## LuZrNS (space group R3m)
PBE results
cell volume per atom: 15.6 Å^3/atom

## HfGeO4 (space group No. 88)
HSE06 results
cell volume per atom: 10.3 Å^3/atom
measured: volume = 10.34 Å³/atom (diffraction)

## RbClO4 (space group No. 52)
r2SCAN results
cell volume per atom: 17.9 Å^3/atom
measured: RbClO4 (Pnma): volume = 16.82 Å³/atom (diffraction)

## MnNa4O2Te2 (space group No. 131)
r2SCAN results
cell volume per atom: 27.0 Å^3/atom

## POCl3 (space group No. 36)
rev-vdW-DF2 results
cell volume per atom: 26.6 Å^3/atom

## La2Co3Ga (space group R-3m)
r2SCAN results
cell volume per atom: 18.4 Å^3/atom

## Ru4UY3 (space group No. 217)
PBE results
cell volume per atom: 19.6 Å^3/atom

## Ti2ScH4 (space group No. 227)
PBEsol results
cell volume per atom: 9.5 Å^3/atom

## ZrAl3ZnN5 (space group No. 160)
HSE06 results
cell volume per atom: 11.1 Å^3/atom

## BeLiNaF4 (space group No. 173)
r2SCAN results
cell volume per atom: 12.2 Å^3/atom

## Sn2Hg2Ba (space group No. 139)
r2SCAN results
cell volume per atom: 29.6 Å^3/atom

## YAH (AlYO3)
r2SCAN results
cell volume per atom: 11.8 Å^3/atom
measured: volume = 12.34 Å³/atom (diffraction)

## W2CuYO8 (space group No. 2)
r2SCAN results
cell volume per atom: 12.9 Å^3/atom
measured: W2CuYO8 (P1): volume = 12.59 Å³/atom (diffraction)

## CrCa2N3 (space group No. 2)
r2SCAN results
cell volume per atom: 13.6 Å^3/atom
measured: volume = 13.78 Å³/atom (173 K, diffraction)

## BaTi6S8 (space group P-6)
r2SCAN results
cell volume per atom: 17.9 Å^3/atom

## ordered CsGa0.5Al0.5H2 (space group No. 38)
r2SCAN results
cell volume per atom: 23.1 Å^3/atom